{"compound": "cubic Te", "space_group": "Pm3̄m", "system": "R3̄m symmetry prior to optimization", "method": "LDA (VWN)", "remark": "doubtful: it includes the strain energy of another functional's geometry", "relative energy E_rel (reference: C2/m structure) [meV/atom]": -0.04}
{"compound": "monoclinic P₂Se₃", "space_group": "P2₁/c", "method": "SevenNet-0+D3(BJ) (machine-learned potential)", "bulk modulus [GPa]": 19}
{"compound": "rhombohedral AlGaO₃", "space_group": "R3c", "system": "+1% equibiaxial strain in (112̄0)", "method": "PBEsol", "out-of-plane strain ε_⊥ for the (112̄0) orientation [%]": -0.677}
{"compound": "BiSbTe3", "space_group": "R3m", "system": "+1.5% shear strain between [11-20] and [1-100]", "method": "LDA", "strain energy [meV/atom]": 0.732, "shear component of the stress tensor [GPa]": 0.483}
{"compound": "CdSeMoO₆", "system": "2D sheet, +1.5% equibiaxial in-plane strain", "method": "r2SCAN", "electron affinity (EA) [eV]": 5.14}
{"compound": "WMoTe4", "space_group": "P-3m1", "system": "+1.5% biaxial strain in the (0001) plane", "method": "GLLB-SC", "calculated band gap [eV]": 1.03}
{"compound": "cubic ZrO₂", "space_group": "Fm3̄m", "measured": "band gap = 5.8 eV (cubic fluorite, indirect)", "method": "GW (G₀W₀@PBE)", "calculated band gap [eV]": 4.66}
{"compound": "trigonal ZrSiO₄", "space_group": "P321", "system": "same cell size and shape as GeSiO₄", "method": "revTPSS", "conduction-band effective mass [m_0]": 0.61}
{"compound": "bcc Ca", "measured": "Ca (Fm-3m): shear modulus = 7.35 GPa, Poisson's ratio = 0.31 (348 K); Ca (α (fcc), Fm-3m): Young's modulus = 19.6 GPa", "method": "PET-MAD-S 1.6 (machine-learned potential)", "Hill shear modulus [GPa]": 8.33, "polycrystalline Young's modulus (Hill) [GPa]": 21.85, "C11 [GPa]": 22.06, "C12 [GPa]": 17.94, "C44 [GPa]": 19.01, "isotropic Poisson ratio (VRH)": 0.311}
{"compound": "Pb2ZrTiO6", "space_group": "Pmm2", "system": "+4.5% biaxial strain in the (001) plane, other dimensions held", "method": "PBEsol", "remark": "doubtful: the cells may differ in a second way, such as a distortion that only some of them made, so their differences needn't come from the stated change", "calculated minimum direct energy gap [eV]": 2.709}
{"compound": "orthorhombic Si₃Ge₅", "space_group": "Pmm2", "method": "GFN1-xTB (tight binding)", "volume per atom [Å³ per atom]": 23.4}
{"compound": "monoclinic In₄HfZrSi₂O₁₄", "space_group": "Cm", "method": "LDA", "conduction-band effective mass [m_0]": 0.43}
{"compound": "hexagonal-diamond Ge", "system": "+1.2% equibiaxial strain in (0001)", "measured": "unstrained Ge (Fd-3m): volume = 22.63 Å³/atom (diffraction)", "method": "PBEsol", "volume per atom [Å³ per atom]": 23.4}
{"compound": "LiTl2Bi3Se6", "space_group": "C2/m", "method": "r2SCAN", "remark": "doubtful: it includes the strain energy of another functional's geometry", "ΔH_f [eV per atom]": -0.59}
{"compound": "cubic K₂TaNbO₆", "space_group": "Fm3̄m", "method": "PET-OMAD-S (machine-learned potential)", "bulk modulus [GPa]": 185}
{"compound": "hexagonal TaNbN₂", "space_group": "P6̄m2", "method": "LDA", "ΔH_f [eV per atom]": -1.58}
{"compound": "trigonal Ge₂SbAlSe₅", "space_group": "P3m1", "system": "+1.6% equibiaxial strain in (0001)", "method": "rev-vdW-DF2", "calculated minimum direct energy gap [eV]": 0.498}
{"compound": "orthorhombic GeSiO₄", "space_group": "Cmmm", "system": "-2.4% [001] uniaxial strain", "method": "PBEsol", "largest Ge–ligand distance in the first coordination shell [Å]": 1.942, "average lateral strain [%]": 0.795}
{"compound": "orthorhombic NdOBr", "space_group": "Cmme", "method": "PBEsol", "maximum local spin moment [μ_B]": 2.831}
{"compound": "orthorhombic ZrHfSi₂", "space_group": "Pmmn", "method": "LDA", "volume per atom [Å³ per atom]": 17.1}
{"compound": "Pb3Ti2SnO9", "space_group": "Pm", "system": "+1.5% biaxial strain in the (001) plane", "method": "r2SCAN0", "calculated band gap [eV]": 4.50}
{"compound": "PtZrTiS₆", "system": "2D sheet, +3% equibiaxial in-plane strain", "method": "PBE", "conduction-band effective mass [m_0]": 1.08}
{"compound": "alpha-quartz GeO₂", "system": "+0.75% [112̄0] uniaxial strain", "measured": "unstrained GeO2 (P3221): a = 4.989, c = 5.653 Å (single crystal, 295 K, single-crystal X-ray diffraction); unstrained GeO2 (α-quartz type, P3121): density = 4.228 g/cm³ (298 K)", "method": "PBE", "a-axis length [Å]": 5.093, "cell parameter along the c axis [Å]": 5.760, "mass density [g/cm^3]": 4.010, "⟨d_NN⟩ [Å]": 1.767, "shortest O–neighbor distance in the first coordination shell [Å]": 1.767, "largest O–ligand distance in the first coordination shell [Å]": 1.772}
{"compound": "Ga2AlP3", "space_group": "I-4m2", "system": "+0.75% biaxial strain in the (001) plane", "method": "MACE-MPA-0 (machine-learned potential)", "remark": "without LO-TO splitting", "highest optical phonon frequency at Γ [1/cm]": 423}
{"compound": "VB", "space_group": "Fm-3m", "measured": "VB (Cmcm): volume = 9.16 Å³/atom (295 K, diffraction)", "method": "PBEsol", "volume per atom [Å³ per atom]": 9.6}
{"compound": "In3Bi", "space_group": "Fm-3m", "system": "on the lattice of Li3Bi", "method": "PBE+D3(BJ)", "remark": "doubtful", "density of electronic states g(E) within roughly 0.2 eV on either side of the Fermi level [states/eV per atom]": 0.481, "average v_F [10⁵ m/s]": 11.46}
{"compound": "trigonal SiSn", "space_group": "P3m1", "method": "SCAN", "density of electronic states g(E) within roughly 0.4 eV on either side of the Fermi level [states/eV per atom]": 0.143}
{"compound": "trigonal Sn₃S₅Se", "space_group": "P3m1", "method": "PET-OMat-S+D3(BJ) (machine-learned potential)", "bulk modulus [GPa]": 37}
{"compound": "orthorhombic YScAl₂N₄", "space_group": "Cmmm", "method": "PBE", "a-axis length [Å]": 6.330, "unit cell dimension b [Å]": 8.935, "cell parameter along the c axis [Å]": 3.162, "mass density [g/cm^3]": 4.528, "⟨d_NN⟩ [Å]": 2.209}
{"compound": "chalcopyrite CdGeAs₂", "method": "MACE-MPA-0 (machine-learned potential)", "volume per atom [Å³ per atom]": 26.3}
{"compound": "rhombohedral Li₂TaVO₆", "space_group": "R3̄", "method": "MACE-MPA-0+D3(BJ) (machine-learned potential)", "lowest ω_opt(Γ) (< 0 if imaginary) [1/cm]": -120.1}
{"compound": "rhombohedral GaSbSTe₂", "space_group": "R3m", "method": "PBE+D3(BJ)", "ΔH_f [eV per atom]": -0.19}